Calculations on Al₃B₂P₄As [Cm] with DFT (r2SCAN) (remark: doubtful) yield a hole effective mass mh* harmonically averaged over directions of 0.336 mₑ.
Calculations on the (101) facet of Zn₂AgY₃ [P4/mmm] (6.7-Å-thick slab) with DFT (r2SCAN) yield an average distance from each atom to its closest neighbor of 2.949 angstrom, a slab thickness between the outermost nuclei of 5.495 angstrom and a minimum distance between any two atoms of 2.887 angstrom.
Calculations on W₃Ta₂S₁₀ [Cm] with r2SCAN+D3(BJ) yield a DOS near EF (about ±0.4 eV) of 0.302 states/eV per atom.
With r2SCAN+SOC, we obtain for a neutral vacancy on the Ta sublattice (site 1 of 3) in NbTa₃C [P-1] (simulation box of 30 atoms) a DOS near EF (about ±0.4 eV) of 0.640 states/eV per atom.
Calculations on ilmenite-type magnesium metatitanate with hybrid DFT (HSE06) yield a lattice parameter a of 5.043 angstrom, a c lattice constant of 13.87 angstrom, a ρ_calc of 3.920 g/cm3, an average distance from each atom to its closest neighbor of 1.896 angstrom and a minimum distance between any two atoms of 1.858 angstrom. When it is measured, a = 5.055, c = 13.894 Å (ilmenite-type rhombohedral, powder XRD) and the density is 4 g/cm³.
With hybrid DFT (HSE06), we obtain for the (10-10) facet of AlAg₂Y₃ [P-3m1] (17.5-Å-thick slab) a work function Φ of 2.91 eV.
Calculations on NiRu₂Hf₃ [P4/mmm] with DFT (PBEsol) yield a bulk modulus B of 193 GPa.
With hybrid DFT (HSE06), we obtain for CoNiAgAl3 [I4/mmm] an average volume per atom of 13.1 Å³/atom.
Calculations on the (100) facet of Ag₂ThBa₂Se₅ [C2/m] (12.7-Å-thick slab) with hybrid DFT (HSE06) yield an IP of 4.95 eV.
Calculations on YTaGe [I4/mmm] with DFT (PBEsol) yield a DOS near EF (about ±0.4 eV) of 0.870 states/eV per atom.
Calculations on the (001) surface of LaIr4B4 [P42/n] (4.0 Å film) with rev-vdW-DF2 (remark: doubtful: it includes the strain energy of another functional's geometry) yield a γ_surf of 2.25 J/m2.
Calculations on the (100) facet of tetragonal potassium tetrahydroborate (7.0-Å-thick slab) with HISS yield an E_vac − E_CBM of 0.94 eV.
Calculations on La substituting for Sr in SrZnF5 [C2/c] (1 in 4) with DFT (r2SCAN) yield a lattice parameter a of 9.303 angstrom, a length of lattice vector b of 6.666 angstrom, a c lattice constant of 7.914 angstrom, a ⟨d⟩ from the doped site to its 7 NNs of 2.382 angstrom and a relative change in volume per atom of 0.258 %.
With PET-MAD-S 1.6 (machine-learned potential), we obtain for PdRhTi₄ [P4/mmm] a lowest zone-centre optic mode frequency (negative when imaginary) of 103.3 1/cm.
Calculations on Cs4CdHgTe4 [I222] with DFT (r2SCAN) (remark: doubtful) yield a CBM effective mass of 0.38 mₑ.
With DFT (PBEsol), we obtain for substitutional In on the Al site (site 2 of 3) in Al₃Cu₃Ti₂ [Pmmm] (1 in every 12 substituted) a DOS near EF (about ±0.4 eV) of 0.731 states/eV per atom.